Calculated properties

coesite (SiO$_2$), biaxially strained by -2% in the (100) plane by GGA-PBEsol -> V/N 11.3 A^3/atom [lab value: unstrained SiO2 (C2/c): volume 11.45 Å³/atom (diffraction)]
Nb$_3$W$_4$Mo (P4/mmm, No. 123) by GGA-PBEsol -> V/N 16.2 A^3/atom
Ti2FePdAs2 (I-42d), at 2.5 GPa by r²SCAN -> V/N 15.7 A^3/atom
CsTaCl6 (C2/m) by HSE -> V/N 36.0 A^3/atom
Y$_3$MnAl$_3$Pb$_2$ (P-62m, No. 189) by GGA-PBEsol -> V/N 21.8 A^3/atom
Pt$_8$GaGe$_2$ (Immm, No. 71) by GGA-PBEsol -> V/N 15.2 A^3/atom
WMoO5 (Amm2), at 2 GPa by r²SCAN -> V/N 13.1 A^3/atom
Nb$_3$Ru$_4$In (R-3m, No. 166), biaxially strained by -0.75% in the (0001) plane by MACE-MPA-0 (machine-learned potential) -> V/N 16.1 A^3/atom
TaNb$_3$B$_4$ (Pm-3m, No. 221) by PET-MAD-S 1.6 (machine-learned potential) -> V/N 12.3 A^3/atom
K$_2$PbMnV$_2$O$_8$ (P-3m1, No. 164) by HSE -> V/N 14.5 A^3/atom
W4MoGe3 (I4/mcm) by optPBE-vdW -> V/N 15.5 A^3/atom
MgPd$_5$Ag$_2$ (I4/mmm, No. 139) by GGA-PBEsol -> V/N 15.2 A^3/atom